DFT results

Formula; Space group; Case; expt.; Theory; Remark; Result
Mg2Zr4CN; P-3m1, #164; -; -; DFT (r2SCAN); -; density of states within about 0.2 eV of the Fermi level 0.614 states/eV per atom
Sc2TiZnN; P4/mmm, #123; -; -; MS-B86bl; -; density of states within about 0.2 eV of the Fermi level 0.462 states/eV per atom
Co3Pt5; P4/mmm, #123; -; -; PBEsol+SOC; -; "density of states within about 0.2 eV of the Fermi level 1.063 states/eV per atom; largest spin moment on one atom 1.891 μB; largest orbital moment on one atom, in size 0.068 μB"
L12 Ni3Sn; Pm-3m, #221; +1% (001) biaxial strain; -; DFT (PBEsol); doubtful: the average over energy may be far from the value at the Fermi level itself, and can even change the other way; density of states within about 0.2 eV of the Fermi level 0.700 states/eV per atom
rock-salt NpP; -; -; ordered moment = 2.2 μB (for Np); LDA (VWN); -; "density of states within about 0.2 eV of the Fermi level 3.547 states/eV per atom; mean Fermi velocity 0.885 10⁵ m/s; spin polarisation near the Fermi level 86.74 %; largest spin moment on one atom 3.239 μB"
MnTeS2; R-3m, #166; +2% (0001) biaxial strain; -; hybrid DFT (HSE06); -; "density of states within about 0.2 eV of the Fermi level 0.426 states/eV per atom; spin polarisation near the Fermi level 49.51 %; largest spin moment on one atom 3.874 μB"
AgNSiO; Cmcm, #63; -; -; r2SCAN+rVV10; -; density of states within about 0.2 eV of the Fermi level 0.320 states/eV per atom
Ti2Mo3; R-3m, #166; -; -; HSE03; -; density of states within about 0.2 eV of the Fermi level 0.841 states/eV per atom
La3O; P6_322, #182; with the lattice vectors of Y3O; -; optPBE-vdW; -; density of states within about 0.2 eV of the Fermi level 1.178 states/eV per atom
IrCoCu2Al6; P3m1, #156; -; -; DFT (r2SCAN); -; density of states within about 0.2 eV of the Fermi level 0.227 states/eV per atom
CoNiCu; P3m1; at 12 GPa; -; DFT-LDA; -; "density of states within about 0.2 eV of the Fermi level 0.983 states/eV per atom; mean Fermi velocity 3.135 10⁵ m/s; spin polarisation near the Fermi level -60.07 %; largest spin moment on one atom 1.401 μB; magnetocrystalline anisotropy (positive for an easy axis) 0.048 meV/atom; magnetocrystalline anisotropy per volume (positive for an easy axis) 0.773 MJ/m³"
MgLu3Rh3Cu2; Amm2, #38; -0.8% (001) biaxial strain; -; DFT (PBEsol); -; "density of states within about 0.2 eV of the Fermi level 0.415 states/eV per atom; energy relative to the unstrained cell 1.131 meV/atom; mean in-plane stress, positive in tension -1.277 GPa"